Calculated properties

KBiHf2O6 [C2/m, monoclinic] by DFT-PBE -> volume 18.6 Å³ per atom
Hf3TiO8 [P2/m, monoclinic] by DFT-r2SCAN -> volume 11.9 Å³ per atom
GdPtBi [P4_2/mmc, tetragonal] by DFT-PBEsol -> volume 25.8 Å³ per atom
MgMnO2 [P3m1, trigonal] by rigid-ion Morse (force field) (remark: not the ground state) -> volume 13.0 Å³ per atom
NiAs-type aluminium arsenide [P6_3/mmc, hexagonal] by MS2 -> volume 17.9 Å³ per atom [experimental value: AlAs (F-43m): volume = 22.67 Å³/atom (diffraction)]
BiScO3 [P4mm], at 5 GPa by DFT-r2SCAN -> volume 13.7 Å³ per atom [experimental value: BiScO3 (C2) at ambient pressure: volume = 13.73 Å³/atom (diffraction)]
Na2Cd3Te4 [P-43m, cubic], at 0.5 GPa by PBE+D3(BJ) -> volume 32.5 Å³ per atom
lithium scandium oxide [I4_1/amd, tetragonal] by vdW-DF -> volume 10.7 Å³ per atom
Al8Se7S [Cm, monoclinic] by MACE-MPA-0+D3(BJ) (machine-learned potential) -> volume 24.2 Å³ per atom
YAlTaNbO8 [P2], -1% uniaxial strain along [010] by SevenNet-0 (machine-learned potential) -> volume 11.9 Å³ per atom
In3ScN4 [P3m1, trigonal] by DFT (LDA) -> volume 15.0 Å³ per atom
RbSrClI2 [P4/mmm], at 4 GPa by MACE-MPA-0+D3(BJ) (machine-learned potential) -> volume 38.7 Å³ per atom
WZrS3Se [P3m1] by PBE+D3(BJ) -> volume 19.9 Å³ per atom
PVO4 [Cmmm, orthorhombic] by DFT-PBEsol -> volume 8.6 Å³ per atom [experimental value: PVO4 (Cmcm): volume = 10.65 Å³/atom (diffraction)]
Pt2PdNiSi4 [Pm, monoclinic] by LAK -> volume 14.6 Å³ per atom
Tl2LiScF6 [Fm-3m], at 6 GPa by DFT-r2SCAN -> volume 13.2 Å³ per atom
isoferroplatinum (Pt3Fe) by DFT-PBEsol (remark: not the ground state) -> volume 14.3 Å³ per atom [experimental value: volume = 14.42 Å³/atom (diffraction)]
B20 RuGe, at 8 GPa by DFT-r2SCAN -> volume 13.8 Å³ per atom
Rb2KAsF6 [Fm-3m, cubic] by PET-OMat-S (machine-learned potential) -> volume 19.8 Å³ per atom
LiAgMn2O4 [P2/m, monoclinic], ferromagnetic order by DFT-PBE -> volume 11.2 Å³ per atom
HfWO5 [Pmn2_1, orthorhombic] by DFT-PBE -> volume 14.6 Å³ per atom
SrPbCrNbO6 [F-43m, cubic] by DFT-PBE -> volume 12.6 Å³ per atom
W2Mo2S3Se5 [P3m1], +1.6% biaxial strain in the (0001) plane by PBE+D3(BJ) -> volume 19.3 Å³ per atom
MgZnO2 [R-3m], +0.75% biaxial strain in the (0001) plane by rigid-ion Morse (force field) -> volume 9.4 Å³ per atom